{"formula": "Cl", "sg": "#61", "case": "at 4 GPa", "xc": "HSE12s", "calculated smallest valence-to-conduction band gap at the same k-point [eV]": 3.734, "directional harmonic mean hole mass ⟨1/mh*⟩⁻¹ [m_0]": 1.888}
{"formula": "In₃Ga₅Se₅S₃", "sg": "#156", "case": "ε_biax = +1.5% in the (0001) plane", "xc": "r2SCAN+D3(BJ)", "calculated smallest valence-to-conduction band gap at the same k-point [eV]": 0.941}
{"formula": "Ga₂AlB₂N₅", "sg": "#160", "case": "at 6 GPa", "xc": "HSE06 hybrid DFT", "calculated smallest valence-to-conduction band gap at the same k-point [eV]": 4.802}
{"formula": "C10H12N2Se4", "sg": "P-1", "xc": "DFT-LDA", "calculated smallest valence-to-conduction band gap at the same k-point [eV]": 2.296}
{"formula": "In₅P₂As₃", "sg": "#119", "case": "ε_biax = +0.8% in the (110) plane", "experiment": "In5P2As3 (alloy, F-43m): band gap 0.79 eV (film, 77 K, photoluminescence)", "xc": "HSE06 hybrid DFT", "calculated smallest valence-to-conduction band gap at the same k-point [eV]": 0.682, "strain energy Es [meV per atom]": 0.944, "average in-plane stress (σxx + σyy)/2 (tensile > 0) [GPa]": 0.722}
{"formula": "MgGa2Se4", "sg": "P-42m", "experiment": "MgGa2Se4 (defect chalcopyrite-like, tetragonal, I-4): band gap 2.96 eV (powder, 300 K, UV-Vis-NIR diffuse reflectance)", "xc": "TPSSh", "calculated smallest valence-to-conduction band gap at the same k-point [eV]": 2.064}
{"formula": "Ba₂AuO₂F", "sg": "#166", "xc": "DD-r2SCANH", "calculated smallest valence-to-conduction band gap at the same k-point [eV]": 4.828}
{"formula": "C₃₂H₁₆B₂Co₂O₈", "sg": "#2", "case": "ε = +3.6% along [100], all other strain components zero", "xc": "SG4", "calculated smallest valence-to-conduction band gap at the same k-point [eV]": 1.616}
{"formula": "monoclinic BaBiO₃", "sg": "#12", "case": "at 3 GPa", "xc": "HSE06 hybrid DFT", "calculated smallest valence-to-conduction band gap at the same k-point [eV]": 2.071}
{"formula": "Cd₂SnS₂Te", "sg": "#164", "case": "keeping the Pb₂SnS₂Te lattice", "xc": "TASK", "calculated smallest valence-to-conduction band gap at the same k-point [eV]": 1.060}
{"formula": "Ca2MnN3", "sg": "P-1", "xc": "r2SCAN meta-GGA", "calculated smallest valence-to-conduction band gap at the same k-point [eV]": 0.502}
{"formula": "PbCd₂STe₂", "sg": "#44", "case": "ε_biax = +0.5% in the (001) plane", "xc": "DD-PBE0", "calculated smallest valence-to-conduction band gap at the same k-point [eV]": 1.844}